Within PBEsol, BaSr2Mg (space group P4mm) (on the lattice of BaSr2Zn) is found to have a room-temperature resistivity of 63.3 μΩ·cm.
Hf2Nb2Cu (space group I4/mmm, No. 139) was studied in PBEsol, where its second-order elastic constant C33 equals 176.5 GPa, its second-order elastic constant C44 equals 57.48 GPa, its Drude plasma energy ħω_p averaged over directions equals 4.844 eV, its ħω_p,ab equals 5.472 eV, its intraband plasma frequency ωp (E ∥ c) equals 3.243 eV and its ρ0λ averaged over transport directions equals 9.216 10⁻¹⁶ Ω m².
Within PBEsol, ScIn2N3 (space group P-3m1, No. 164) ((0001) biaxial strain, ε = -1.5%) is found to have an atomic volume of 11.8 A^3/atom.
PtPd (space group P-6m2, No. 187) was studied in r2SCAN, where its E_f equals 0.01 eV per atom.
Within HSE06, NbAl2 (space group P2/m) (remark: doubtful: it includes the strain energy of another functional's geometry) is found to have an E_f of -0.29 eV per atom.
Within PET-MAD-S 1.6+D3(BJ) (machine-learned potential), Ca2SeTe (space group R3m, No. 160) is found to have a mean phonon thermal conductivity κph at a temperature of 300 K of 2.822 W m⁻¹ K⁻¹, a 300 K lattice thermal conductivity (LTC) transverse to the c axis of 3.172 W m⁻¹ K⁻¹, a c-axis component of the lattice thermal conductivity tensor at room temperature of 2.123 W m⁻¹ K⁻¹ and an average lattice thermal conductivity of the isotopically pure crystal at room temperature of 2.873 W m⁻¹ K⁻¹.
Pd4TeSe7 (space group P3m1) was studied in PBEsol, where its E_f equals -0.34 eV per atom.
Within r2SCAN, Dy4Ni4BiSb3 (space group P-43m) is found to have an E_f of -0.81 eV per atom.
NaRhO2 (space group R3m, No. 160) was studied in PBEsol, where its atomic volume equals 11.0 A^3/atom. Experiment gives NaRhO2 (R-3m) a volume of 10.75 Å³/atom (diffraction).
Na2MgSbH (space group P4/mmm, No. 123) was studied in PET-MAD-S 1.6 (machine-learned potential), where its second-order elastic constant C44 equals 35.66 GPa, its ν (Hill average) equals 0.165, its longitudinal acoustic velocity (polycrystalline average) equals 4.576 km s⁻¹, its polycrystalline transverse sound velocity equals 2.900 km s⁻¹ and its θD from elastic constants equals 355.4 K.
In2Te5 (diindium pentatelluride) (space group I4/m, No. 87) ((001) biaxial strain, ε = -3%) was studied in PBEsol (remark: doubtful), where its orientationally averaged electronic relative permittivity εr,∞ equals 19.27 and its directionally averaged long-wavelength refractive index equals 4.390.
Within PBEsol, Ti2NbGe6 (space group C222, No. 21) is found to have a density of states within about 0.2 eV of the Fermi energy of 0.349 states/eV per atom, a modulus of rigidity (Hill average) of 108.7 GPa, a VRH Young's modulus of 258.7 GPa, a ν (Hill average) of 0.190, a longitudinal acoustic velocity (polycrystalline average) of 6.197 km s⁻¹ and a polycrystalline transverse sound velocity of 3.836 km s⁻¹.
MgPd5 (space group P-62m, No. 189) (constrained to the RuPd5 lattice) was studied in r2SCAN+rVV10, where its density of states within about 0.2 eV of the Fermi energy equals 1.112 states/eV per atom.
LiY4Zn2Al (space group R-3m, No. 166) was studied in SG4, where its E_f equals -0.26 eV per atom.
Within PET-OMat-S (machine-learned potential), LaPt4Al3 (space group R-3m, No. 166) ((11-20) biaxial strain, ε = +0.75%) (remark: without LO-TO splitting) is found to have a highest phonon wavenumber at q = 0 (without LO–TO splitting) of 329 cm^-1.
Ca2PtN2 (space group I4/mmm, No. 139) was studied in r2SCAN, where its ρλ figure of merit for c-axis transport equals 10.37 10⁻¹⁶ Ω m².
Within LDA, half-Heusler lithium zinc arsenide is found to have a computed smallest valence-to-conduction band gap at the same k-point of 0.526 eV. When it is measured, the band gap is 1.5 eV (direct).
Within MACE-MPA-0+D3(BJ) (machine-learned potential), BaSrZrPdO6 (space group F-43m, No. 216) is found to have an E_f of -2.53 eV per atom.
Within TM, In4Al3PAs6 (space group R3m) is found to have an electron band mass of 0.07 m₀.
Within HSE06+D3(BJ), NbWS4 (space group Amm2, No. 38) (remark: doubtful) is found to have a computed electronic band gap of 0.00 eV.
Within r2SCAN-L, Zr4Al (space group I4/m, No. 87) is found to have an atomic volume of 21.6 A^3/atom.
wurtzite silicon carbide was studied in rMGGAC, where its computed smallest valence-to-conduction band gap at the same k-point equals 4.834 eV. Experimentally, SiC (3C, F-43m) has a smallest direct gap of 6.0 eV (298 K).
Ti6GaSn2 (space group P-62m, No. 189) was studied in PET-MAD-S 1.6 (machine-learned potential), where its frequency of the lowest Γ-point optical mode (negative values denote imaginary frequencies) equals 97.73 cm^-1.
Within PET-OMAD-S (machine-learned potential), MgCdPt2In2 (space group P-4m2) (+2% biaxial strain in the (001) plane) is found to have a frequency of the lowest Γ-point optical mode (negative values denote imaginary frequencies) of 64.89 cm^-1.
PCl3 (phosphorus trichloride) (space group P6_3, No. 173) was studied in PET-MAD-S 1.6+D3(BJ) (machine-learned potential), where its E_f equals -0.85 eV per atom.
Within PBEsol, Ba2SrTiSn2O9 (space group P-3m1) is found to have a second-order elastic constant C44 of 100.8 GPa, a highest phonon frequency at q = 0 for the cell used in the calculation of 769.0 cm^-1, a ν (Hill average) of 0.245, a longitudinal acoustic velocity (polycrystalline average) of 6.694 km s⁻¹, a polycrystalline transverse sound velocity of 3.891 km s⁻¹ and a θD from elastic constants of 542.9 K.
Within HISS, B6P2AsSb3 (space group P3m1, No. 156) ((10-10) biaxial strain, ε = -2.4%) is found to have a computed electronic band gap of 0.48 eV.
ScMnAsO (space group P4/nmm, No. 129) ((001) biaxial strain, ε = +0.5%) was studied in r2SCAN+rVV10, where its magnetization M equals 0.86 μB/atom.
W2RuNi (space group Pmm2, No. 25) (uniaxially strained by +1% along [001]) was studied in PET-OMat-S (machine-learned potential), where its elastic strain energy equals 1.167 meV atom⁻¹ and its uniaxial tensile stress (negative in compression) equals 2.772 GPa.
ZrMoS4 (space group Pm, No. 6) was studied in M11-L, where its computed electronic band gap equals 0.00 eV.
Within vdW-DF-C09, CsAuF6 (cesium hexafluoroaurate) (space group R-3, No. 148) (under biaxial strain of -3% in the (10-10) plane, other dimensions fixed) is found to have an elastic strain energy of 7.936 meV atom⁻¹ and an average in-plane normal stress (+ tensile, − compressive) of -2.938 GPa.
Within PBEsol, Zr2Cu3Si (space group R-3m, No. 166) is found to have an incompressibility of 152 GPa.